Zn5Co2O8 (space group Cm) by r2SCAN+U => B<sub>0</sub> 164 GPa
Sc2S3 (space group R-3c) by HSE06 => calculated band gap 2.59 eV; vs experimental value: Sc2S3 (Fddd): band gap = 2.53 eV (powder, diffuse reflection spectroscopy)
ZnAl<sub>2</sub>TaS<sub>6</sub> (space group Imma) by r2SCAN+rVV10 => average volume per atom 18.6 Å³/atom
In2TeS4 (space group I4/m) by r2SCAN+rVV10 => net magnetic moment μ 0.00 μB per atom